{"formula": "Y₆ScAlN₈", "sg": "R3̄m", "case": "neutral point defect v_Y (site 1 of 3), 48 atoms/cell", "xc": "r2SCAN", "remark": "doubtful: the moment doesn't fit the electron count, so bands are partly filled on this k-mesh", "calculated largest gap near EF [eV]": 0.962, "calculated HOMO-LUMO energy gap ΔEHL [eV]": 0.000}
{"formula": "beta′-molybdic oxide", "case": "point defect Cu_Mo (site 2 of 2), 1 of 8 replaced", "measured": "undoped MoO3 (orthorhombic layered, Pnma): band gap 3.0 eV", "xc": "HSE12", "remark": "doubtful", "calculated largest gap near EF [eV]": 2.244, "calculated HOMO-LUMO energy gap ΔEHL [eV]": 2.244, "net spin magnetic moment per cell [Bohr magnetons]": 3, "largest atomic spin magnetic moment [Bohr magnetons]": 1.107}
{"formula": "CaRuO₄", "sg": "I4₁/amd", "xc": "HSE06", "calculated largest gap near EF [eV]": 2.444, "calculated HOMO-LUMO energy gap ΔEHL [eV]": 2.444, "largest atomic spin magnetic moment [Bohr magnetons]": 0.927}
{"formula": "chalcopyrite zinc tin diarsenide", "case": "point defect Ga_Sn, 1 of 8 replaced", "measured": "undoped ZnSnAs2 (chalcopyrite, I-42d): band gap 0.73 eV (at Γ)", "xc": "HSE06", "calculated largest gap near EF [eV]": 0.765, "calculated HOMO-LUMO energy gap ΔEHL [eV]": 0.000}
{"formula": "wurtzite magnesium telluride", "case": "point defect Ir_Mg, x_Ir = 4.17%", "measured": "undoped MgTe (β, wurtzite, P63mc): band gap 3.49 eV (direct)", "xc": "r2SCANh", "calculated largest gap near EF [eV]": 1.777, "calculated HOMO-LUMO energy gap ΔEHL [eV]": 1.777, "net spin magnetic moment per cell [Bohr magnetons]": 3, "largest atomic spin magnetic moment [Bohr magnetons]": 1.746}
{"formula": "Li₂B₂S₅", "sg": "Cmcm", "xc": "HSE06", "calculated largest gap near EF [eV]": 3.355, "calculated HOMO-LUMO energy gap ΔEHL [eV]": 3.355}
{"formula": "In₂Ga₄BP₇", "sg": "Cm", "xc": "HSE06", "calculated largest gap near EF [eV]": 1.485, "calculated HOMO-LUMO energy gap ΔEHL [eV]": 1.485}
{"formula": "SiSe₂ (silicon(IV) selenide)", "sg": "P2₁/c", "measured": "SiSe2 (phase not stated): band gap 2.4 eV", "xc": "DD-PBE0", "calculated largest gap near EF [eV]": 3.525, "calculated HOMO-LUMO energy gap ΔEHL [eV]": 3.525}
{"formula": "CaGa₄O₇", "sg": "C2/c", "case": "point defect In_Ga (site 2 of 2), 1 of 8 replaced", "xc": "PBEsol", "calculated largest gap near EF [eV]": 2.407, "calculated HOMO-LUMO energy gap ΔEHL [eV]": 2.407}
{"formula": "ordered InSe₀.₅S₀.₅", "sg": "P2/m", "case": "point defect I_S, 1 of 8 replaced", "xc": "r2SCAN+D3(BJ)", "calculated largest gap near EF [eV]": 0.504, "calculated HOMO-LUMO energy gap ΔEHL [eV]": 0.000}
{"formula": "In₄Ga₄S₃Se₅", "sg": "P3m1", "case": "neutral point defect Gaᵢ, 48 atoms/cell", "xc": "HSE06+D3(BJ)", "calculated largest gap near EF [eV]": 0.938, "calculated HOMO-LUMO energy gap ΔEHL [eV]": 0.000}
{"formula": "Sr₂CaSbBr₃", "sg": "P4/mmm", "case": "neutral point defect Sr_Ca, 28 atoms/cell", "xc": "HSE06", "calculated largest gap near EF [eV]": 2.236, "calculated HOMO-LUMO energy gap ΔEHL [eV]": 2.236}